DFT results

Task: estimate the PBE+D3(BJ) result for rhombohedral ordered In1.5Al0.5O3 (space group R3).
Answer: volume 11.7 Å^3/atom

Task: estimate the WC result for the (100) face of orthorhombic TiCrO4 (space group Pmn2_1) (8.7 Å thick).
Answer: ionization potential 5.23 eV

Task: estimate the DFT-PBEsol result for the (010) surface of NaBiS2 (space group Fdd2) (11.6 Å film).
Answer: ionization potential 4.93 eV

Task: estimate the rVV10 result for a neutral missing Se atom (site 1 of 4) in rhombohedral GeSb2Se4 (space group R3m) (supercell size: 28 atoms, reference: pure elements).
Answer: E_f 1.99 eV

Task: estimate the SevenNet-0 (machine-learned potential) result for trigonal CdMg3Zn2Se6 (space group P3m1).
Answer: ΔE_f -0.96 eV per atom

Q: What does PBE+D3(BJ) give for a neutral Li interstitial in β-Si3N4 (space group P6_3/m) (28-atom simulation cell) (remark: doubtful)?
A: The net spin magnetic moment per cell is 0.000 Bohr magnetons and the highest spin moment of any atom is 0.000 Bohr magnetons.

Task: estimate the DFT-PBEsol result for tetragonal ordered InSb0.75As0.25 (space group I-42m) (remark: doubtful: the cell and its end members may not have kept one structure).
Answer: mixing energy relative to InSb and InAs in the I-4m2 structure 5.163 meV atom⁻¹

Q: What does PET-OMat-S (machine-learned potential) give for the (100) surface of Ti3Ta2NbC6 (space group C2/m) (14.0 Å film)?
A: The surface formation energy is 3.28 J/m2.

Q: What does DFT-PBE give for monoclinic LiNa2AgO2 (space group C2/c)?
A: The highest Γ-point phonon frequency of the simulation cell is 512.1 1/cm.

Q: What does rev-vdW-DF2 give for the (11-20) face of hexagonal CaCuP (space group P6_3/mmc) (8.1 Å thick) (remark: doubtful: it includes the strain energy of another functional's geometry)?
A: The surface formation energy is 1.23 J/m2.

Q: What does SevenNet-l3i5 (machine-learned potential) give for cubic B4P3N (space group P-43m)?
A: The ΔE_f is -0.30 eV per atom.

Task: estimate the DFT-PBEsol result for the (110) surface of WPt (space group P4/mmm) (11.6 Å film).
Answer: theoretical band gap E_g 0.00 eV

Task: estimate the PET-OMAD-S (machine-learned potential) result for CsCl-type IrGa.
Answer: volume 13.8 Å^3/atom
Measurements on IrGa (Pm-3m) find a volume of 13.55 Å³/atom (diffraction).

Task: estimate the DFT-PBE result for Bi substituting for Ti in SrTiO3 (space group R3m) (1 in 7).
Answer: ΔE_sub 8.36 eV

Task: estimate the DFT-PBEsol result for the (11-20) face of hexagonal BaSi2 (space group P6/mmm) (4.1 Å thick).
Answer: avg. NN distance r_NN 2.682 Å, extent of the slab's atomic coordinates along the surface normal 2.463 Å and minimum distance between any two atoms 2.283 Å

Task: estimate the PBE+D3(BJ) result for the (100) face of tetragonal MgIn3 (space group I4/mmm) (11.5 Å thick).
Answer: work function Φ 3.95 eV